| formula | space group | method | remark | energy of formation [eV/atom] | experimental value |
|---|---|---|---|---|---|
| KHSO3 | P-1 | r2SCAN | - | -1.54 | - |
| rhombohedral Ag₆SbPTe₆ | R3m | MACE-MPA-0 (machine-learned potential) | - | -0.03 | - |
| TiPt2S2Se4 | P3m1 | r2SCAN+rVV10 | doubtful: it includes the strain energy of another functional's geometry | -0.77 | - |
| orthorhombic copper(II) molybdate (CuMoO₄) | Cmcm | optB88-vdW | doubtful: it includes the strain energy of another functional's geometry | -1.63 | CuMoO4 (P-1): formation enthalpy = -225 kcal/mol (298 K) |
| monoclinic Ti₄CoNi₃Si₄ | Pm | MACE-MPA-0 (machine-learned potential) | - | -0.85 | - |
| orthorhombic strontium orthoplumbate (Sr₂PbO₄) | Cmce | TM | - | -2.14 | Sr2PbO4 (Pbam): formation enthalpy = -1565 kJ/mol (powder, 298.15 K, isoperibol solution calorimetry in 6M HCl) |
| Zr2RuNiBi2 | I-42d | SevenNet-0 (machine-learned potential) | - | -0.43 | - |
| monoclinic BaBiTe₂F | C2/m | HSE06+D3(BJ) | - | -1.73 | - |
| monoclinic C₁₃H₁₀N₄O₅ | C2 | rVV10 | - | -0.21 | - |
| cubic Pu₄BiAs₃ | Pm3̄m | PBEsol | - | -0.89 | - |
| Si3Ge5 | P-43m | r2SCAN | - | 0.01 | - |
| cubic Ti₆In₂O | Fm3̄m | PBEsol | - | -0.80 | - |